Simulation summary

[rev-vdW-DF2] TaVO5 (space group I4mm), at 2 GPa (remark: doubtful: the gap is so narrow that the bands may be crossed or inverted): computed band gap = 0.14 eV
[HSE06@PBE] vacancy-ordered double perovskite Cs2PbCl6 (space group Fm-3m), +2.25% uniaxial strain along [111]: computed band gap = 2.56 eV
[PET-MAD-S 1.6 (machine-learned potential)] ordered Al0.5Ga0.5P (space group P3m1), -2% biaxial strain in the (0001) plane: energy relative to the unstrained structure = 10.07 meV atom⁻¹, mean biaxial stress (tension positive) = -4.080 GPa
[PBEsol] ordered Ga0.5Al0.5BN2 (space group Cm), +3% uniaxial strain along [001]: lowest optical phonon frequency at Γ (imaginary shown as negative) = 187.0 cm-1, ⟨ε∞⟩ = 5.237, long-wavelength index of refraction (isotropic average) = 2.288
[WC] Mn4Zn3Pd (space group Im-3m): net magnetization = 0.00 Bohr magnetons per atom
[MACE-MPA-0+D3(BJ) (machine-learned potential)] ordered Mg0.5Zn0.5H2O2 (space group P2/m), +1.2% biaxial strain in the (100) plane: atomic volume = 8.3 Å^3/atom
[PBE] CuBiBr4 (space group Cmmm) (remark: doubtful): lattice constant b = 10.54 Å, unit cell dimension c = 4.003 Å
[r2SCAN] Ag3Cu3Sn2 (space group Pm): atomic volume = 16.5 Å^3/atom
[PBE] CuO (space group Fm-3m): atomic volume = 9.6 Å^3/atom; vs experiment: CuO (C2/c): volume 10.13 Å³/atom (diffraction)
[PET-MAD-S 1.6+D3(BJ) (machine-learned potential)] 2H delafossite CuInO2, -0.8% biaxial strain in the (11-20) plane: energy relative to the unstrained structure = 1.459 meV atom⁻¹, mean biaxial stress (tension positive) = -2.192 GPa
[MACE-MPA-0 (machine-learned potential)] GeZn2O3 (space group P6_3mc) (remark: without LO-TO splitting): highest Γ-point phonon frequency = 533 cm-1
[LDA] MoVS2Se2 (space group P3m1) (remark: doubtful: it includes the strain energy of another functional's geometry): ΔEf = -0.94 eV per atom
[PBE+U] Ba2NiAlF9 (space group P2_1): net magnetization = 0.15 Bohr magnetons per atom
[r2SCAN] ZnSiN2 (space group P-6m2): density of electronic states g(E) within roughly 0.2 eV on either side of the Fermi level = 0.064 states/eV per atom
[PBE] orthorhombic CaCl2 (space group Pnnm), +2.4% biaxial strain in the (010) plane: static k value = 7.3; vs experiment: unstrained CaCl2 (deformed rutile, Pnnm): static permittivity 10.5
[SCAN] Sr2SnNbO6 (space group P4/mmm): density of electronic states g(E) within roughly 0.2 eV on either side of the Fermi level = 0.340 states/eV per atom
[r2SCAN] alpha-Cr: density of electronic states g(E) within roughly 0.2 eV on either side of the Fermi level = 0.614 states/eV per atom, mean magnitude of the group velocity on the Fermi surface = 5.709 10⁵ m/s, arithmetic mean of the Voigt and Reuss shear moduli = 132.8 GPa, E_Hill = 344.9 GPa, C11 = 555.6 GPa, C12 = 149.6 GPa; vs experiment: shear modulus 115 GPa (handbook value), Young's modulus 290 GPa (wire), C11 350 GPa (single crystal, 293 K), C12 70.2 GPa (bcc, 300 K)
[PBEsol] W2TiReS8 (space group P3m1), +1% uniaxial strain along [11-20]: computed band gap = 0.00 eV
[r2SCAN] GaBiO4 (space group P3_121), +3% biaxial strain in the (0001) plane: effective mass of electrons = 0.45 m0
[PBEsol+U] TiO2 (space group P3_221), +0.8% uniaxial strain along [1-100] (remark: doubtful): directionally averaged hole effective mass (harmonic mean) = 1.748 m0; vs experiment: unstrained TiO2 (anatase, I41/amd): hole mass 0.8 m_e
[B3LYP] LuIn2AlO6 (space group R3): computed lowest direct bandgap = 4.746 eV
[PET-OMat-S (machine-learned potential)] BaZrPt4 (space group F-43m): lowest optical phonon frequency at Γ (imaginary shown as negative) = -43.98 cm-1
[r2SCAN] FeLi3 (space group Pm-3m): density of electronic states g(E) within roughly 0.2 eV on either side of the Fermi level = 0.489 states/eV per atom, mean magnitude of the group velocity on the Fermi surface = 4.467 10⁵ m/s, spin polarization near EF = -39.87 %, largest on-site spin moment = 3.179 μB
[r2SCAN] CaS (space group Fm-3m), on the lattice of CaSe: computed lowest direct bandgap = 3.769 eV; vs experiment: unstrained CaS (Fm-3m): smallest direct gap 5.34 eV